We ran PET-OMAD-S (machine-learned potential) on monoclinic NbHf5C6 (space group C2/m, #12) (-1.2% biaxial strain in the (001) plane) and found that its volume is 11.8 Å³ per atom. We ran SevenNet-0 (machine-learned potential) on rhombohedral LaScO3 (space group R3c, #161) and found that its volume is 13.8 Å³ per atom. In the lab, LaScO3 (Pnma) shows a volume of 13.31 Å³/atom (diffraction). We ran DFT (PBEsol) on Co2Ni3Si10 (space group I4/mmm) and found that its volume is 12.7 Å³ per atom. When 1T-CrTe2 (space group P-3m1) is calculated with rev-vdW-DF2, the volume is 25.2 Å³ per atom.